DFT results

## beta-cristobalite SiO2 (I-42d), +2% uniaxial strain along [110]
DFT-PBEsol results
V/N: 15.6 Å^3/atom
expt.: unstrained SiO2 (P3221): volume 12.56 Å³/atom (diffraction)

## orthorhombic SnPtSe4 (Imma, orthorhombic)
HSE12 results
theoretical Eg: 1.31 eV

## trigonal VCr2S6 (P-31m, trigonal)
r2SCAN+rVV10 results
V/N: 17.5 Å^3/atom

## monoclinic In2Hf2O7 (C2/m, monoclinic)
SCAN results
theoretical Eg: 3.15 eV

## monoclinic ordered Ba0.25Sr0.5Ca0.25Te (P2/m, monoclinic), +1% biaxial strain in the (100) plane, other dimensions held
HISS results
theoretical direct band gap: 2.680 eV

## rhombohedral AgAlS2 (R-3m, rhombohedral), -3.6% uniaxial strain along [1-100]
MACE-MPA-0 (machine-learned potential) results
E_strained − E_unstrained: 5.840 meV per atom
uniaxial stress (+ tensile, − compressive): -2.421 GPa

## orthorhombic Sn3PbSi2 (Imm2, orthorhombic), +2.4% biaxial strain in the (100) plane
PET-OMat-S (machine-learned potential) results
V/N: 32.7 Å^3/atom

## tetragonal VPdPt2 (P4/mmm, tetragonal)
DFT-r2SCAN results
density of states N(E) averaged over approximately EF ± 0.4 eV: 0.901 states/eV per atom
spin polarization near the Fermi level: 59.89 %
highest Γ-point phonon frequency of the simulation cell: 231.5 1/cm
largest local spin magnetic moment μ_spin: 1.717 Bohr magnetons
energy of mixing ΔE_mix (reference states: VPt3 and VPd3, both in space group Pm-3m): -19.68 meV per atom

## InGaZnO4 (R3m), +1.5% uniaxial strain along [1-100], other dimensions held
DFT-PBEsol results
remark: doubtful
static dielectric constant: 11.9

## tetragonal TiIn3 (I4/mmm, tetragonal)
BEEF-vdW results
density of states N(E) averaged over approximately EF ± 0.2 eV: 0.582 states/eV per atom
Fermi velocity averaged over the Fermi surface: 4.036 10⁵ m/s

## orthorhombic LiTlCl2 (Cmcm, orthorhombic)
DFT-r2SCAN results
remark: without LO-TO splitting
top zone-centre optical mode: 371 1/cm

## monoclinic InB3SbAs3 (Pm, monoclinic)
MACE-MPA-0 (machine-learned potential) results
lowest Γ-point phonon frequency excluding acoustic modes (imaginary reported as negative): 58.53 1/cm

## orthorhombic InAl2NAs2 (Imm2, orthorhombic), -0.75% biaxial strain in the (100) plane
DFT-r2SCAN results
theoretical Eg: 0.56 eV

## cubic ZnV2N4 (Fd-3m, cubic), on the lattice of ZnTa2N4
r2SCAN+D3(BJ)-ATM results
theoretical Eg: 0.00 eV

## monoclinic NaTlCaS2 (C2/m, monoclinic)
BEEF-vdW results
V/N: 26.9 Å^3/atom

## hexagonal NbAu2 (P6/mmm, hexagonal)
LAK results
V/N: 18.1 Å^3/atom
expt.: volume 16.69 Å³/atom (diffraction)